{"formula": "CoBr2", "case": "sheet, on the lattice of CoCl2", "xc": "PBEsol", "work function [eV]": 5.40}
{"formula": "ordered Hf0.25Ti0.75", "sg": "P4/mmm", "xc": "r²SCAN", "density of states within about 0.2 eV of the Fermi level [states/eV per atom]": 1.606}
{"formula": "Janus SSeSn", "sg": "P3m1", "case": "+0.8% biaxial strain parallel to (0001)", "xc": "PET-OMat-S+D3(BJ) (machine-learned potential)", "volume [Å³ per atom]": 24.3}
{"formula": "Sc2Y2AlN5", "sg": "R3m", "xc": "PBE", "volume [Å³ per atom]": 12.2}
{"formula": "Sr2SnTiO6", "sg": "P4/mmm", "case": "started as P4mm", "xc": "SevenNet-0 (machine-learned potential)", "energy relative to the P4/mmm structure [meV/atom]": 0.00}
{"formula": "PbSe2O5 (lead diselenite)", "sg": "P21/c", "case": "-1.5% [010] uniaxial strain", "xc": "MACE-MPA-0 (machine-learned potential)", "volume [Å³ per atom]": 17.6, "observed": "unstrained PbSe2O5 (P21/c): volume = 15.58 Å³/atom (295 K, diffraction)"}
{"formula": "CoMg6Ni2", "sg": "P2", "case": "+1% biaxial strain parallel to (001)", "xc": "PBEsol", "lattice constant a [Å]": 5.172, "lattice constant b [Å]": 13.23, "lattice constant c [Å]": 5.099, "density [g/cm³]": 3.537, "mean distance to the nearest neighbour [Å]": 2.618, "shortest distance from Co to its first shell of neighbours [Å]": 2.549}
{"formula": "Au3Co3Fe2", "sg": "Pmmm", "xc": "PET-OMat-S (machine-learned potential)", "remark": "without LO-TO splitting", "top optical phonon [cm⁻¹]": 232}
{"formula": "InS", "sg": "C2/m", "xc": "PBE+D3", "remark": "doubtful: it relaxed to a cell whose proportions differ from the given one's by over 8%", "bulk modulus [GPa]": 32}
{"formula": "ordered MoSe0.5S1.5", "case": "nanosheet, +2.4% uniaxial strain along the shortest lattice vector, other dimensions fixed", "xc": "PBEsol", "mean distance to the nearest neighbour [Å]": 2.408, "height between the outermost atoms [Å]": 3.246, "shortest distance from Mo to its first shell of neighbours [Å]": 2.381, "longest distance from Mo to its first shell of neighbours [Å]": 2.526}
{"formula": "CoNi3Si6Ti2", "sg": "Amm2", "xc": "MACE-MPA-0 (machine-learned potential)", "remark": "doubtful: it relaxed to a cell whose proportions differ from the given one's by over 8%", "shear modulus (Hill average) [GPa]": 50.52, "Young's modulus (Hill average) [GPa]": 136.7, "Poisson's ratio (Hill average)": 0.353, "longitudinal speed of sound in a polycrystal [km/s]": 6.624, "transverse speed of sound in a polycrystal [km/s]": 3.159, "elastic Debye temperature [K]": 442.7}
{"formula": "MnSe2Zn", "sg": "P3m1", "xc": "PBE", "computed band gap [eV]": 0.34}
{"formula": "Co4NiRuCu2", "sg": "P2/m", "xc": "LDA", "volume [Å³ per atom]": 10.7}
{"formula": "CCrNNb", "sg": "P3m1", "case": "+3% biaxial strain parallel to (11-20)", "xc": "WC", "density of states within about 0.2 eV of the Fermi level [states/eV per atom]": 0.185}
{"formula": "ordered SnS0.4Se0.6", "sg": "C2/m", "xc": "PBEsol", "volume [Å³ per atom]": 25.2}
{"formula": "wurtzite CdSe", "sg": "P63mc", "case": "at 4 GPa", "xc": "SevenNet-l3i5 (machine-learned potential)", "volume [Å³ per atom]": 27.8, "observed": "CdSe (P63mc) at ambient pressure: volume = 28.05 Å³/atom (diffraction)"}
{"formula": "ordered HgSe0.25Te0.75", "sg": "R3m", "case": "-1.5% biaxial strain parallel to (0001)", "xc": "MACE-MPA-0 (machine-learned potential)", "volume [Å³ per atom]": 34.9}
{"formula": "Sr3Ru2MnO9", "sg": "P63mc", "xc": "r²SCAN", "net moment [μB per atom]": 0.00}
{"formula": "Al4TaTi", "sg": "Imma", "xc": "MACE-MPA-0 (machine-learned potential)", "shear modulus (Hill average) [GPa]": 73.71, "Young's modulus (Hill average) [GPa]": 188.4, "Poisson's ratio (Hill average)": 0.278, "longitudinal speed of sound in a polycrystal [km/s]": 6.393, "transverse speed of sound in a polycrystal [km/s]": 3.545, "elastic Debye temperature [K]": 467.6}
{"formula": "Al8S2Se3Te3", "sg": "P3m1", "xc": "PBE+D3(BJ)", "computed smallest direct gap [eV]": 1.099}
{"formula": "ordered GaTe0.5Se0.5", "sg": "P-3m1", "case": "15% unlike-species pairs, P-3m1 ordering", "xc": "SevenNet-l3i5+D3(BJ) (machine-learned potential)", "energy of formation [eV per atom]": -0.41}
{"formula": "In7Ni4Sb", "sg": "R3m", "case": "+1.2% biaxial strain parallel to (0001)", "xc": "LDA", "density of states within about 0.4 eV of the Fermi level [states/eV per atom]": 0.422, "energy relative to the unstrained cell [meV/atom]": 2.347, "mean in-plane stress, positive in tension [GPa]": 1.635}
{"formula": "HfO2", "sg": "P42/nmc", "xc": "PBE", "static permittivity": 136.7, "observed": "HfO2 (phase not stated): static permittivity = 25 (298 K)"}
{"formula": "F2Mn2O9Sn4", "sg": "C2/m", "xc": "PBE+U", "net moment [μB per atom]": 0.59}
{"formula": "HO3Ta", "sg": "R-3", "xc": "PBEsol", "density [g/cm³]": 6.767, "mean distance to the nearest neighbour [Å]": 1.623, "lattice constant a [Å]": 4.933, "lattice constant c [Å]": 16.07, "mean distance from the H site to its 6 nearest neighbours [Å]": 2.037}
{"formula": "ordered CdSe0.2Te0.8", "sg": "I4/mmm", "xc": "MACE-MPA-0 (machine-learned potential)", "volume [Å³ per atom]": 28.0}
{"formula": "MoNbRu6", "sg": "P4/mmm", "case": "+2% biaxial strain parallel to (001)", "xc": "r²SCAN", "volume [Å³ per atom]": 14.6}
{"formula": "RuSi", "sg": "P63/mmc", "xc": "PBE", "density of states within about 0.2 eV of the Fermi level [states/eV per atom]": 0.538, "mean Fermi velocity [10⁵ m/s]": 2.373, "energy relative to the P213 structure [meV/atom]": 240.1}
{"formula": "PdSeO4 (palladium(II) selenate)", "sg": "C2/c", "case": "[100], [010] shear strain component = +3.6%", "xc": "PBEsol", "mean distance to the nearest neighbour [Å]": 1.741, "shortest distance from O to its first shell of neighbours [Å]": 1.688, "longest distance from O to its first shell of neighbours [Å]": 1.695}
{"formula": "Si3Ti3V2", "sg": "P63/mcm", "case": "(10-10)-plane biaxial strain: +3%, cell clamped out of plane", "xc": "r²SCAN", "density of states within about 0.4 eV of the Fermi level [states/eV per atom]": 0.654, "energy relative to the unstrained cell [meV/atom]": 28.52, "mean in-plane stress, positive in tension [GPa]": 10.28}
{"formula": "Mg2Cd4ZnS7", "sg": "R-3m", "case": "-2% biaxial strain in the (0001) plane", "xc": "PBE", "lattice constant a [Å]": 3.715, "lattice constant c [Å]": 66.26, "density [g/cm³]": 4.958, "mean distance to the nearest neighbour [Å]": 2.642, "shortest distance from Cd to its first shell of neighbours [Å]": 2.702, "longest distance from Cd to its first shell of neighbours [Å]": 2.723}
{"formula": "B4CrHf5Ru10", "sg": "P4/m", "xc": "PBE", "volume [Å³ per atom]": 13.6}